Simulation summary

HSE06 predicts that the random-alloy phase of Cu0.75Ag2.25AsS4 [#31] has a computed E_gap of 1.34 eV.
HSE06 gives the random-alloy phase of FexIn1−xPO4 (x = 0.5) [#63] a computed E_gap of 3.38 eV.
HSE06 gives the random-alloy phase of CuInxSc1−xO2 (x = 0.5) [#166] a computed E_gap of 2.65 eV.
HSE06 gives a random alloy of Sn0.758Si0.242Se2 [P-3m1] a computed E_gap of 1.13 eV.
HSE06 predicts that the random-alloy phase of La3Ir0.125Ta0.875O7 [#63] (remark: The cell didn't keep the structure that is given, since the atoms of one kind of site moved 0.14 Å together, so its values are those of a distorted form) has a computed E_gap of 1.85 eV.
HSE06 predicts that the random-alloy phase of W(S1−xSex)2 (x = 0.75) [#194] has a computed E_gap of 1.52 eV.
In the lab, Si0.5Ge0.5 (alloy, amorphous) shows an optical gap of 1.45 eV (film, hydrogenated a-Si,Ge:H, about 50 at.% Ge, glow discharge, Tauc plot). HSE06 gives the random-alloy phase of Si1−xGex (x = 0.5) [#227] a computed E_gap of 1.06 eV.
HSE06 predicts that the random-alloy phase of ZrSe2.25S0.75 [#11] has a computed E_gap of 1.31 eV.
r2SCAN gives tetragonal Ag6SiO4(SO4) [#141] a computed E_gap of 0.09 eV.
HSE06 predicts that the random-alloy phase of HfxNb1−xO2 (x = 0.938) [#14] has a computed E_gap of 1.95 eV.
HSE06 predicts that the random-alloy phase of CuWxMo1−xO4 (x = 0.625) [#2] has a computed E_gap of 3.32 eV.
r²SCAN+rVV10 predicts that monoclinic Pd2AuF6 [#12] has a computed E_gap of 0.53 eV.
r²SCAN+rVV10 gives triclinic AgI2 [#2] a computed E_gap of 1.00 eV.
HSE06 predicts that the random-alloy phase of MoxW1−xSe2 (x = 0.889) [#194] has a computed E_gap of 1.40 eV.
HSE06 predicts that the random-alloy phase of InxSc1−xTaO4 (x = 0.9) [#13] has a computed E_gap of 5.34 eV.
r²SCAN+U predicts that AgCoPO4 [P-1] has a computed E_gap of 2.28 eV.
HSE06 predicts that the random-alloy phase of MgxV1−xS (x = 0.75) [#225] has a computed E_gap of 2.95 eV.
HSE06 predicts that the random-alloy phase of MgxZn1−xSiAs2 (x = 0.633) [#122] has a computed E_gap of 1.82 eV.
r2SCAN gives rhombohedral Ca4PdO6 [#167] a computed E_gap of 2.25 eV.
Experimentally, BaRu2As2 (I4/mmm) has a band gap of 0 eV (metallic, no gap). r2SCAN predicts that ThCr2Si2-type BaRu2As2 [I4/mmm] has a computed E_gap of 0.00 eV.
HSE06 predicts that the random-alloy phase of ZnxMg1−xTiO3 (x = 0.25) [#148] has a computed E_gap of 5.06 eV.
r2SCAN predicts that orthorhombic Mn2N [#63] has a computed E_gap of 0.00 eV.
Experiment gives PtTe (R-3m) a band gap of 0 eV (a metal, no gap). r²SCAN+rVV10 predicts that rhombohedral PtTe [#166] has a computed E_gap of 0.00 eV.
HSE06 predicts that a random alloy of ScNb0.65Ta0.35O4 [P2/c] has a computed E_gap of 5.26 eV.